Computed values

When Pb4ZnSeTe4 (Cm) is calculated with r2SCAN (remark: without LO-TO splitting), the highest Γ-point phonon frequency is 177 cm⁻¹.

We ran PBEsol+DMFT on Ag2Pd5Te (I4mm, #107) (-2.4% uniaxial strain along [001]) and found that its largest long-lived d-shell local moment in the paramagnetic state is 0.028 Bohr magnetons, its largest instantaneous d-shell magnetic moment is 0.629 Bohr magnetons and its m*/m_band is 1.042.

We ran rigid-ion Morse (force field) on spinel magnesium orthogermanate and found that its mean atomic volume is 10.4 Å³/atom. In the lab, it shows a volume of 10.01 Å³/atom (diffraction).

We ran vdW-DF3-opt2 on Zn2CuRu (Fm-3m, #225) (remark: doubtful: it includes the strain energy of another functional's geometry) and found that its ΔE relative to P4/mmm is 84.67 meV atom⁻¹.

When Bi2PbSr (P4/mmm, #123) is calculated with LDA, the mean atomic volume is 29.9 Å³/atom.

When Al7CoW2Ti2 (Imm2, #44) is calculated with SevenNet-l3i5 (machine-learned potential), the K0 is 149 GPa.

We ran LDA on Rh3TaB (Pm-3m, #221) and found that its near-Fermi-level density of states (DOS, window half-width ≈ 0.2 eV) is 1.332 states/eV per atom.

When InZnBa (C2/m, #12) is calculated with r2SCAN, the near-Fermi-level density of states (DOS, window half-width ≈ 0.2 eV) is 0.747 states/eV per atom.

We ran PBEsol on ordered PbS0.5Se0.25Te0.25 (R3m, #160) (R3m order with 20% unlike pairs) and found that its total energy with respect to the R-3m configuration with 40% unlike-atom pairs is 0.147 meV atom⁻¹.

When In2CrSe2S2 (Imma, #74) (spins ferromagnetic) is calculated with LDA, the magnetic moment per atom is 0.49 Bohr magnetons per atom.

We ran SOGGA11 on CSe2 (Pa-3) (remark: doubtful: it includes the strain energy of another functional's geometry) and found that its heat of formation is 1.75 eV atom⁻¹.

We ran LDA on InTe2 (P-3m1, #164) (+0.5% biaxial strain in the (10-10) plane) and found that its near-Fermi-level density of states (DOS, window half-width ≈ 0.2 eV) is 0.533 states/eV per atom, its ⟨vF⟩ is 8.194 10⁵ m/s, its total energy per atom referenced to zero strain is 0.338 meV atom⁻¹ and its average in-plane stress (σxx + σyy)/2 (tensile > 0) is 0.367 GPa.

When 1T-tantalum ditelluride (P-3m1, #164) is calculated with vdW-DF3-opt2, the mean atomic volume is 27.0 Å³/atom. In experiments on TaTe2 (C2/m), the volume is 26.32 Å³/atom (diffraction).

When ordered Ba0.25Sr0.75ZrO3 (P-42m, #111) (-0.5% biaxial strain in the (001) plane) is calculated with PBEsol, the CBM effective mass is 0.69 m0.

We ran GW (G₀W₀@HSE06) on InGaB2As4 (P1) (-0.75% biaxial strain in the (001) plane) and found that its calculated E_gap is 0.91 eV.

When ordered Cr2FeAl0.5Ga0.5 (Pmmn, #59) is calculated with PBEsol, the near-Fermi-level density of states (DOS, window half-width ≈ 0.4 eV) is 0.828 states/eV per atom.

When PSeF3 (Pmn21) (at 8 GPa) is calculated with LDA, the calculated E_gap is 3.36 eV.

We ran HISS on Zn2HfSiO6 (R3) and found that its calculated E_gap is 6.56 eV.

We ran r2SCAN-L on Ir3FeHf4 (I4/mmm, #139) (remark: doubtful: it includes the strain energy of another functional's geometry) and found that its heat of formation is -0.84 eV atom⁻¹.

When AgCuF6 (R-3) is calculated with vdW-DF3-opt2, the heat of formation is -1.24 eV atom⁻¹.

We ran r2SCAN on ordered CaZn2Al0.5Ga1.5 (C222, #21) (remark: without LO-TO splitting) and found that its highest Γ-point phonon frequency is 260 cm⁻¹.

When In4P2BiSb (Pmm2) is calculated with PBEsol (remark: without LO-TO splitting), the highest Γ-point phonon frequency is 286 cm⁻¹.

When Au3Ag4In2 (C2/m) is calculated with SevenNet-l3i5 (machine-learned potential), the min. optical phonon freq. at Γ (imag. as negative) is 37.93 cm⁻¹.

When Ir8CuAg (P4/m) is calculated with MACE-MPA-0 (machine-learned potential), the Hill-averaged shear modulus GH is 133.7 GPa, the Young's modulus E in the Hill approximation is 351.9 GPa, the c11 is 474.0 GPa, the c12 is 233.4 GPa, the c13 is 250.4 GPa and the c33 is 455.6 GPa.